[GGA-PBEsol] Sr3CaY2O6 [#8]: mean atomic volume = 15 Å³ per atom
[r2SCAN meta-GGA] Al2InGaN4 [#82]: mean atomic volume = 12 Å³ per atom
[r²SCAN+rVV10] Zr3NbN4 [R-3m]: mean atomic volume = 12 Å³ per atom
[HSE06 hybrid DFT] Ga3Al2P4Sb [Imm2]: mean atomic volume = 22 Å³ per atom
[PET-OMat-S (machine-learned potential)] BaCaCu8P4 [#12]: mean atomic volume = 17 Å³ per atom
[PET-MAD-S 1.6 (machine-learned potential)] Hf3Rh2PdGaAl2 [#38]: mean atomic volume = 17 Å³ per atom
[HSE06 hybrid DFT] K2ScSbTe4 [#10]: mean atomic volume = 34 Å³ per atom
[GGA-PBEsol] PdAgSb4 [P4/mmm]: mean atomic volume = 25 Å³ per atom
[MACE-MPA-0 (machine-learned potential)] AlB2-type TaB2 [#191]: mean atomic volume = 9 Å³ per atom [expt.: volume 8.93 Å³/atom (diffraction)]
[GGA-PBEsol] MgTa2O6 [C2/m]: mean atomic volume = 12 Å³ per atom [expt.: MgTa2O6 (P42/mnm): volume 11.38 Å³/atom (diffraction)]
[PET-OMAD-S (machine-learned potential)] TiNb4 [#12]: mean atomic volume = 17 Å³ per atom
[GGA-PBEsol] La4Ga3Tl [#25]: mean atomic volume = 28 Å³ per atom
[vdW-DF3-opt1] Sc2ZrNiCu2Al3 [#38]: mean atomic volume = 16 Å³ per atom
[Stillinger-Weber (force field)] Cd2Zn3Se5 [#160]: mean atomic volume = 25 Å³ per atom
[r2SCAN meta-GGA] Sc2Ag2Al [#65]: mean atomic volume = 19 Å³ per atom
[MS-B86bl] W [Pm-3n]: mean atomic volume = 16 Å³ per atom [expt.: volume 16.42 Å³/atom (diffraction)]
[PET-OMat-S (machine-learned potential)] Y2Ir6Al3B [P-6m2]: mean atomic volume = 16 Å³ per atom
[r2SCAN meta-GGA] K2Ni4Te3Se [#38]: mean atomic volume = 23 Å³ per atom
[CHGNet 0.3.0 (machine-learned potential)] V4Ru4Ir5 [#87] (remark: doubtful: it relaxed to a cell whose proportions differ from the given one's by over 8%): mean atomic volume = 14 Å³ per atom
[MACE-MPA-0 (machine-learned potential)] Zr4CuGa [P4/mcc]: mean atomic volume = 20 Å³ per atom
[r2SCAN meta-GGA] BaSnBi2 [#63]: mean atomic volume = 35 Å³ per atom
[r²SCAN+rVV10] LaScNiS3 [P21/m]: mean atomic volume = 20 Å³ per atom
[r2SCAN meta-GGA] WPd8 [#139]: mean atomic volume = 15 Å³ per atom
[HSE06 hybrid DFT] BiVO4 [#5]: mean atomic volume = 17 Å³ per atom [expt.: BiVO4 (Pbcn): volume 13.44 Å³/atom (diffraction)]
[r²SCAN+rVV10] V9Ir [#12]: mean atomic volume = 13 Å³ per atom
[GGA-PBEsol] Ca5Pd4Au [#123]: mean atomic volume = 21 Å³ per atom
[HSE06 hybrid DFT] Pb3CdS2Se2 [#166]: mean atomic volume = 26 Å³ per atom
[HSE06 hybrid DFT] Cs4Co2SeS3F2 [#8]: mean atomic volume = 23 Å³ per atom
[r2SCAN meta-GGA] Hf4ZnGa [#124]: mean atomic volume = 19 Å³ per atom
[Stillinger-Weber (force field)] CdZn3SeS2Te [#44]: mean atomic volume = 24 Å³ per atom
[PET-OMat-S+D3(BJ) (machine-learned potential)] Ba2Sr2ZnHgBi4 [#8]: mean atomic volume = 35 Å³ per atom
[HSE06 hybrid DFT] Ta2Au [#129]: mean atomic volume = 18 Å³ per atom